Simulation summary

formula; symmetry; case; method; volume [Å³/atom]; experiment
Au2Sr; #191; -; PW91; 26; Au2Sr (Imma): volume = 24.15 Å³/atom (diffraction)
Ni2FeCo; #99; -; MACE-MPA-0 (machine-learned potential); 11; -
Ga4PAs3; #121; -; GFN1-xTB (tight binding); 24; -
Ge4Si; #74; -1.5% biaxial strain in the (010) plane; PBEsol; 22; -
lead(II) iodide; #64; -; optB86b-vdW; 43; PbI2 (R-3m): volume = 41.84 Å³/atom (diffraction)
NiPdGeSi; #26; -; PBE; 15; -
GaTi6BSb; #174; -; r2SCAN; 16; -
Sn2SSe; #166; -0.5% biaxial strain in the (11-20) plane; PET-OMat-S (machine-learned potential); 26; -
Ga2In2SeTe3; #42; -; LDA; 26; -
Mn3Co6Ga2Sn; P-3m1; -; PBEsol; 12; -
MnNbB4; #47; +3% uniaxial strain along [010]; MACE-MPA-0 (machine-learned potential); 9; -
Co2NiSi6; Immm; at 10 GPa; PET-OMAD-S (machine-learned potential); 12; -
TiMn5Sn2; Amm2; -; PET-OMat-S (machine-learned potential); 15; -
K2RbBiBr6; Fm-3m; -; PBEsol; 43; -
MoAg; Cmmm; +1% biaxial strain in the (100) plane; PBE; 16; -
high quartz (silica); -; +2% biaxial strain in the (0001) plane; PET-OMat-S (machine-learned potential); 14; unstrained SiO2 (P6222): volume = 13.23 Å³/atom (diffraction)
Cd2SeTe; #160; -; PBE; 33; -
TaTiBa2O6; #123; -0.75% biaxial strain in the (001) plane; MACE-MPA-0 (machine-learned potential); 14; -
Ba2LiScO4; P4/mmm; +1% biaxial strain in the (001) plane; MACE-MPA-0 (machine-learned potential); 18; -
GaB7N4P4; #25; at 3 GPa; PET-OMAD-S+D3(BJ) (machine-learned potential); 11; -
NiCuSrAs2; #119; +3% uniaxial strain along [100]; SevenNet-0 (machine-learned potential); 19; -
wurtzite gallium phosphide; -; -; PBE; 21; GaP (F-43m): volume = 20.24 Å³/atom (diffraction)
SnSiSe4; #5; -3% biaxial strain in the (010) plane; PET-MAD-S 1.6 (machine-learned potential); 30; -
Al8SeS7; #156; at 0.5 GPa; PBE+D3(BJ); 21; -
Co8NbTaTi2; #160; -; PET-OMat-S (machine-learned potential); 12; -
InSb3SeTe5; #6; -; vdW-DF-C09; 31; -
W2SiC; P4/mmm; -; r2SCAN; 13; -
Al; Fm-3m; -; RPBE; 16; volume = 16.60 Å³/atom (diffraction)
SrHF; F-43m; +0.75% biaxial strain in the (001) plane; LAK; 17; -
La2ScAlO6; Fm-3m; -; r2SCAN; 12; -
GaInO3; #161; -; SevenNet-0 (machine-learned potential); 12; GaInO3 (P63/mmc): volume = 11.42 Å³/atom (diffraction)
PtTiSe4; #10; at 8 GPa; PBE+D3(BJ); 18; -